First-principles data

cubic nitrogen dioxide [Im-3, cubic] by r²SCAN+D4 → median energy of the optical transitions 5.792 eV
Cd2Pb4I11Br [Pm, monoclinic] by rVV10 → mean distance from the Cd site to its 6 nearest neighbours 3.042 Å
potassium tetrafluoronickelate [I4/mmm, tetragonal] by AM05 (remark: not the ground state) → volume 15 Å³/atom [experiment: volume 14.99 Å³/atom (diffraction)]
Sr2CoZnO2Se2 [P3m1, trigonal] by MACE-MPA-0 (machine-learned potential) → lowest optical phonon at the zone centre (negative if imaginary) 54.86 cm⁻¹
baddeleyite (zirconium oxide), applied [010]–[100] shear of +1.5% by evGW@r²SCAN → theoretical smallest direct gap 5.918 eV [experiment: unstrained ZrO2 (monoclinic, P21/c): smallest direct gap 5.3 eV (electron energy loss spectroscopy)]
ZrTiSi [P4/nmm, tetragonal] by DFT-LDA → formation energy -0.5 eV/atom
PNO [I212121] by DFT (PBEsol) (remark: doubtful) → electron effective mass 0.88 m_e
MgTlO6Br [P312] by r2SCAN meta-GGA (remark: doubtful: two programs disagree under PBEsol) → density 6.463 g/cm³, mean distance to the nearest neighbour 1.879 Å, mean distance from the Br site to its 6 nearest neighbours 1.801 Å
Mo2STe3 [P-6m2, hexagonal], P3m1 atomic arrangement with 12% mixed pairs by DFT-LDA (remark: doubtful: a label or description may not fit the structure that was computed) → energy relative to the P3m1 order with 22% unlike pairs 11.11 meV/atom
Cr3Si-type trimolybdenum silicide, (001) plane strained biaxially by +3% by DFT-LDA → density of states within about 0.2 eV of the Fermi level 0.533 states/eV per atom
GeSeTe, sheet, -0.5% biaxial strain in its plane by DFT (PBEsol) → lowest optical phonon at the zone centre (negative if imaginary) 75.87 cm⁻¹
SrPt3B [P4mm, tetragonal] by PET-OMat-S (machine-learned potential) → elastic constant C44 38.24 GPa, Poisson's ratio (Hill average) 0.354, longitudinal speed of sound in a polycrystal 3.927 km/s, transverse speed of sound in a polycrystal 1.867 km/s, elastic Debye temperature 243.6 K
Ca2CrO3I [P4/nmm] by HSE06+D3(BJ) (remark: doubtful: it includes the strain energy of another functional's geometry) → formation energy -2.6 eV/atom
UPd2Si2 [I4/mmm, tetragonal], +3.6% equibiaxial strain in (001), other strain components zero by MS1 → magnetic moment 0.0 μB/atom
Y3TiO [Pm-3m], on the lattice of Y3ZrO by AM05 → magnetic moment 0.3 μB/atom
Na2AgTlF6 [R3, rhombohedral], at p = 5 GPa by DFT (PBEsol) → electron effective mass 0.56 m_e
PbZrO3 [Amm2] by AK13 → electron effective mass 0.46 m_e
CdAl4As2P2S [Pm, monoclinic], (001) plane strained biaxially by -1.5% by DFT (PBEsol) → theoretical band gap 1.2 eV
IrCo3 [Pm-3m, cubic] by r²SCAN+rVV10 → mean Fermi velocity 4.011 10⁵ m/s, largest spin moment on one atom 2.072 μB
C12H12F12 [P-1, triclinic] by HSE06 hybrid DFT → theoretical smallest direct gap 8.154 eV
TaW7 [C2/m, monoclinic] by PET-MAD-S 1.6 (machine-learned potential) → formation energy 0.0 eV/atom
Cu2HgSnSTe3 [Cm], +3% uniaxial strain along [010] by PET-OMAD-S (machine-learned potential) → volume 27 Å³/atom
CdMgSe2 [P3m1], +1.2% shear strain between [11-20] and [1-100] by r2SCAN meta-GGA → mean distance to the nearest neighbour 2.598 Å, shortest distance from Mg to its first shell of neighbours 2.574 Å, longest distance from Mg to its first shell of neighbours 2.594 Å
Zr3AlN [Cmcm, orthorhombic], +1.6% equibiaxial strain in (010), other strain components zero by HSE06 hybrid DFT → theoretical band gap 0.0 eV